compound & space group & system & functional & remark & formation energy per atom [eV atom⁻¹] & expt. \\
\hline
ScAl2BN4 & P3m1 & - & DFT-LDA & doubtful: it includes the strain energy of another functional's geometry & -1.08 & - \\
Cu3Au-type Pt$_3$Cd & - & - & DFT (PBE) & - & -0.18 & - \\
β-GaS & - & - & PBE+D3(BJ) & - & -0.73 & formation enthalpy = -196 kJ/mol \\
Ba$_2$BiTaO$_6$ & R-3 & - & SevenNet-0 (machine-learned potential) & - & -2.59 & - \\
HfWO$_5$ & I4mm & - & DFT-LDA & doubtful: it includes the strain energy of another functional's geometry & -2.86 & - \\
ZrTi$_3$N$_4$ & Cmmm & - & r²SCAN+SOC & - & -1.90 & - \\
La$_2$MgPb & P6$_3$/mmc & - & DFT (PBE) & doubtful: it includes the strain energy of another functional's geometry & -0.19 & - \\
CdGeN$_2$ & P2$_1$/c & - & DFT (PBE) & - & 0.13 & - \\
Cu$_3$O$_2$Se & P-6m2 & - & DFT (PBEsol) & - & -0.21 & - \\
TlScTe$_2$ & R-3m & - & DFT (PBE) & - & -0.92 & - \\
BaCaTi$_2$O$_6$ & Amm2 & - & r2SCAN meta-GGA & doubtful: it includes the strain energy of another functional's geometry & -3.42 & - \\
Sc2Nb2AuAg & P1 & P1 order & optB86b-vdW & doubtful: it includes the strain energy of another functional's geometry & -0.12 & - \\
LaGe$_2$TaO$_6$ & P4/mmm & - & DFT (PBE) & doubtful: it includes the strain energy of another functional's geometry & -1.51 & - \\
TaTiSe$_4$ & P-3m1 & - & PBE+D3(BJ) & - & -0.90 & - \\
Cd$_2$HgS$_2$Se & Cm & - & PBEsol+D3(BJ) & - & -0.53 & - \\
Zr$_2$Ti$_4$NbN$_7$ & R-3m & - & DFT (PBE) & - & -1.61 & - \\
CoFePt$_2$ & P4/mmm & - & PET-OMat-S (machine-learned potential) & not the ground state & -0.19 & - \\
Ga3B3N5As & P3m1 & - & rev-vdW-DF2 & - & -0.47 & - \\
β-Si$_3$N$_4$ & P6$_3$/m & - & DFT (PBE) & doubtful: it includes the strain energy of another functional's geometry & -1.00 & formation enthalpy = -828 kJ/mol, or -1.226 eV/atom (powder, 298.15 K, fluorine combustion calorimetry) \\
MgGeN$_2$ & P3m1 & - & PW91 & - & -0.50 & - \\
Al$_3$PAs$_2$ & I-4m2 & - & DFT (PBEsol) & - & -0.48 & - \\
FeAg$_3$ & Pmm2 & - & DFT (PBE) & - & 0.29 & - \\
VHf3S4Se4 & P-3m1 & - & PBE+D3(BJ) & - & -1.33 & - \\
Ti$_3$VO$_8$ & P6$_3$mc & - & DFT (PBEsol) & - & -2.84 & - \\